First-principles data

DFT-PBEsol run on trigonal Ni3Pd (P-3m1) finished: density = 10.07 g/cm³, mean distance to the nearest neighbour = 2.482 Å, lattice constant a = 2.563 Å, lattice constant c = 32.76 Å, mean distance from the Ni site to its 12 nearest neighbours = 2.522 Å
BLYP run on rhombohedral Al4HfZrC5 (R3m), at 1.5 GPa finished: density of states within about 0.4 eV of the Fermi level = 0.150 states/eV per atom
DFT-PBEsol run on hexagonal CdSe, -1.6% biaxial strain in the (0001) plane finished: volume = 27.8 Å³ per atom [lab value: unstrained CdSe (P63mc): volume = 28.05 Å³/atom (diffraction)]
PET-OMAD-S (machine-learned potential) run on B2 AuCd (Pm-3m), +0.5% biaxial strain in the (110) plane finished: energy relative to the unstrained cell = 0.411 meV/atom, mean in-plane stress, positive in tension = 0.705 GPa
PET-OMAD-S (machine-learned potential) run on rhombohedral Ga4PAs2Sb (R3m) finished: bulk modulus = 62 GPa
DFT-PBEsol run on SiC (P3m1) finished: lattice constant a = 3.080 Å, lattice constant c = 12.60 Å, density = 3.216 g/cm³, mean distance to the nearest neighbour = 1.886 Å, shortest distance from C to its first shell of neighbours = 1.885 Å, longest distance from C to its first shell of neighbours = 1.895 Å [lab value: SiC (moissanite (hexagonal), P63mc): density = 3.2 g/cm³]
DFT (LDA) run on MgScSe2I (I-4m2), at 6 GPa finished: lowest optical phonon at the zone centre (negative if imaginary) = -43.35 cm⁻¹
DFT-PBE run on SnGeO4 (Cmmm), +2% biaxial strain in the (001) plane finished: volume = 11.4 Å³ per atom
vdW-DF-cx run on hexagonal TaMo3Te8 (P-6m2) (remark: doubtful: it includes the strain energy of another functional's geometry) finished: formation energy = -0.27 eV per atom
HSE06@PBE run on SnGeSSe, 2D sheet, +2% uniaxial strain along a shortest lattice vector finished: electron affinity = 3.42 eV
MACE-MPA-0+D3(BJ) (machine-learned potential) run on monoclinic CSiO4 (C2) (remark: without LO-TO splitting) finished: highest zone-center phonon frequency = 1190 cm⁻¹
HSE06@PBE run on cubic YF3 (Fm-3m), on the lattice of BiF3 finished: calculated smallest direct gap = 8.114 eV
DFT-PBEsol run on trigonal MgCdZn2O4 (P3m1), +2.25% uniaxial strain along [11-20] finished: volume = 12.9 Å³ per atom
DFT-PBEsol run on hexagonal SiO2 (P6_522), +1.5% uniaxial strain along [0001] finished: lowest optical phonon at the zone centre (negative if imaginary) = -39.95 cm⁻¹, mean electronic relative permittivity = 2.006, long-wavelength refractive index (mean over directions) = 1.416, birefringence (extraordinary less ordinary index) = 0.011 [lab value: unstrained SiO2 (phase not stated): electronic permittivity = 2.37; unstrained SiO2 (quartz, P3121): refractive index = 1.543 (single crystal, at 755 nm), size of the birefringence = 0.009 (amethyst quartz)]
WC run on orthorhombic Co2C (Pnnm), +4.5% shear strain between [001] and [010] finished: density of states within about 0.2 eV of the Fermi level = 0.940 states/eV per atom
GFN1-xTB (tight binding) run on monoclinic GeSi11 (Cm) (remark: doubtful) finished: mean electron effective mass = 0.36 electron masses